DFT results

MoWTa (space group I4mm, #107) by DFT-LDA -> density of states within about 0.2 eV of the Fermi level 0.386 states/eV per atom, mean Fermi velocity 8.170 10⁵ m/s
CdHgSe2 (space group P3m1), (11-20) surface, 4.3 Å film by DFT (PBEsol) -> surface energy 0.20 J/m2
SnSiO4 (space group P-421m), (100) surface, 6.7 Å film by rigid-ion Morse (force field) -> surface energy 1.56 J/m2
spinel Ga2MgO4, neutral magnesium antisite on the gallium site, 28-atom host supercell, chemical potentials taken from the elemental phases by MACE-MPA-0 (machine-learned potential) -> formation energy -0.43 eV
Hf2ZrCN (space group R3m), (11-20) surface, 4.9 Å film by r2SCAN meta-GGA -> density of states within about 0.2 eV of the Fermi level 0.818 states/eV per atom
NbZrO4 (space group P-4m2, #115), neutral zirconium vacancy, 24-atom host supercell, chemical potentials taken from the elemental phases by r2SCAN meta-GGA -> formation energy 4.85 eV
Ge2SnSiO8 (space group P1) by DFT (PBE) -> hole mass (harmonic mean over directions) 3.770 m_e, shear modulus (Hill average) 20.35 GPa, Young's modulus (Hill average) 42.85 GPa, highest zone-centre vibration of the computed cell 1009 cm⁻¹, energy of mixing from GeSiO4 and GeSnO4 in the P21 structure 4.677 meV/atom
BeBr2 (space group Ibam), B substituting for Be, 25% B by PBE+D3(BJ) -> net spin moment of the cell 1 μB
AlCuTe2 (space group I-42d, #122), (110) surface plane, slab thickness = 10.8 Å by DFT (PBE) -> mean distance to the nearest neighbour 2.581 Å, distance between the film's outermost nuclei 9.415 Å, shortest distance between two atoms 2.521 Å
ordered MoS1.5Se0.5 (space group Pmn2_1, #31) by GFN1-xTB (tight binding) (remark: doubtful: it relaxed to a cell whose proportions differ from the given one's by over 8%) -> theoretical widest gap near the Fermi level 0.743 eV, theoretical gap between filled and empty levels 0.743 eV; vs measured: MoS1.5Se0.5 (alloy, P63/mmc): optical gap = 1.79 eV (1 layer, photoluminescence)
matlockite-type CaFBr, neutral interstitial oxygen, 24-atom host supercell, chemical potentials taken from the elemental phases by DFT (PBEsol) -> formation energy 0.53 eV
ordered Sn0.5Si0.5 (space group Pmma, #51), (100) surface plane, film thickness: 6.3 Å, termination: H by DFT-LDA -> ionization energy 4.70 eV
Ti3TaSi4 (space group Pmmm, #47), neutral interstitial hydrogen, supercell size: 32 atoms by vdW-DF-C09 -> density of states within about 0.4 eV of the Fermi level 0.549 states/eV per atom
ZnSnSb2 (space group I-42d), (110) surface, 4.5 Å film by DFT (PBE) -> theoretical smallest direct gap 0.798 eV; vs measured: bulk ZnSnSb2 (chalcopyrite, I-42d): band gap = 0.4 eV
zincblende CuBr by DFT (PBE) -> formation energy -0.31 eV/atom; vs measured: formation enthalpy = -0.5421 eV/atom (298 K)
GaInAg2Te4 (space group I-4, #82) by WC -> bulk modulus 48 GPa
ordered Cd0.5Hg0.5S (space group Pca2_1, #29), (100) surface plane, slab thickness = 3.6 Å by r²SCAN+D3(BJ) -> ionization energy 5.74 eV
AlBN2 (space group R3m, #160), neutral boron antisite on the aluminum site, supercell size: 28 atoms by HSE06@PBE -> theoretical widest gap near the Fermi level 4.646 eV, theoretical gap between filled and empty levels 4.646 eV
IrTaO4 (space group Pmn2_1, #31), tantalum-site antimony, 12.5% Sb doping by r2SCAN meta-GGA -> density of states within about 0.4 eV of the Fermi level 0.237 states/eV per atom
NbTiBa2O6 (space group P4/mmm, #123), neutral interstitial hydrogen, supercell size: 30 atoms by DFT (PBEsol) -> largest shift of a host atom 0.181 Å
AuCa3 (space group Pnma, #62) by rev-vdW-DF2 -> density of states within about 0.4 eV of the Fermi level 0.858 states/eV per atom
ordered Ta0.5Nb0.5W (space group P2/m, #10), tantalum-site zirconium, 25% Zr doping by LAK -> density of states within about 0.4 eV of the Fermi level 0.766 states/eV per atom
RuTiCaSrO6 (space group Pmmm, #47) by r²SCAN+rVV10 (remark: doubtful: it includes the strain energy of another functional's geometry) -> energy of mixing from Sr2TiRuO6 and Ca2TiRuO6 in the P4/mmm structure 0.871 meV/atom
Mo3TiN4 (space group P-6m2, #187), neutral molybdenum vacancy (site 2 of 2), supercell size: 32 atoms by rSCAN -> density of states within about 0.4 eV of the Fermi level 0.398 states/eV per atom